Within r²SCAN, tetragonal CdSiN2 [I-42d, No. 122] is found to have a Voigt–Reuss–Hill shear modulus of 96.47 GPa, an isotropic Young's modulus in the Voigt–Reuss–Hill (VRH) scheme of 248.1 GPa, an elastic modulus C11 of 311.4 GPa, an elastic modulus C12 of 126.4 GPa and an elastic modulus C13 of 159.9 GPa.
monoclinic CdTlGaSe2Te2 [C2, No. 5] was studied in r²SCAN, where its average volume per atom equals 32 Å³/atom.
monoclinic Ca2TaN3 [C2/c, No. 15] was studied in PBEsol (remark: without LO-TO splitting), where its highest phonon wavenumber at q = 0 (without LO–TO splitting) equals 763 cm-1.
CsNbS2 [P-6m2] was studied in PBEsol, where its Voigt–Reuss–Hill shear modulus equals 46.91 GPa, its isotropic Young's modulus in the Voigt–Reuss–Hill (VRH) scheme equals 116.7 GPa, its elastic modulus C11 equals 139.8 GPa, its elastic modulus C12 equals 50.77 GPa, its elastic modulus C13 equals 32.24 GPa and its elastic modulus C33 equals 174.6 GPa.
Within HSE06, tetragonal GaAl5P6 [P-4m2, No. 115] (at 2 gigapascals) is found to have a calculated bandgap of 2.2 eV.
Cu2ZnSnS3Se [P1] (+2% uniaxial strain along [010], other dimensions held) was studied in PET-OMAD-S+D3(BJ) (machine-learned potential), where its energy relative to the unstrained structure equals 2.369 meV atom⁻¹ and its axial stress under uniaxial loading (tensile positive) equals 1.929 GPa.
Within DD-RSH-CAM, rhombohedral AgAlS2 [R-3m, No. 166] (+2% isotropic strain within the (0001) plane) is found to have a calculated minimum vertical band gap of 3.567 eV. Experimentally, unstrained AgAlS2 (I-42d) has a band gap of 3.13 eV (single crystal, room-temperature gap).
Within PBEsol, MgSeO4 [Pmn21] is found to have a formation energy from the elements of -1.5 eV per atom. Measurements on MgSeO4 (phase not stated) find a formation enthalpy of -968.51 kJ/mol (298 K).
chalcopyrite-type ZnSnP2 (at 2 gigapascals) was studied in PBEsol, where its calculated minimum vertical band gap equals 0.927 eV. When ZnSnP2 (chalcopyrite, I-42d) at ambient pressure is measured, the band gap is 1.45 eV.
Within PBEsol+D3(BJ), trigonal InGa2Al3As6 [P3m1, No. 156] (+4.5% isotropic strain within the (0001) plane) is found to have an energy relative to the unstrained structure of 42.57 meV atom⁻¹ and an average in-plane stress (tensile positive) of 6.140 GPa.
monoclinic KAuO2 [C2/m, No. 12] was studied in PBEsol, where its static εr equals 7.
Within AM05, BeGeN2 [I-42d] is found to have a mh* (harmonic average over directions) of 0.538 m_e.
Within r²SCAN, tetragonal In2GaP3 [I-4m2, No. 119] (at 4 gigapascals) is found to have a ΔV/V of -4.758 %.
hexagonal ReOs7 [P-6m2, No. 187] was studied in PET-OMAD-S (machine-learned potential), where its average volume per atom equals 14 Å³/atom.
cubic CdYAuGa [F-43m, No. 216] was studied in WC (remark: doubtful), where its D(E) averaged from about 0.2 eV below to about 0.2 eV above EF equals 0.352 states/eV per atom and its average band velocity magnitude at EF equals 8.196 10⁵ m/s.
tetragonal CoNi2Ga [P4/mmm, No. 123] (uniaxially strained by -3% along [001]) was studied in MACE-MPA-0 (machine-learned potential) (remark: without LO-TO splitting), where its highest phonon wavenumber at q = 0 (without LO–TO splitting) equals 249 cm-1.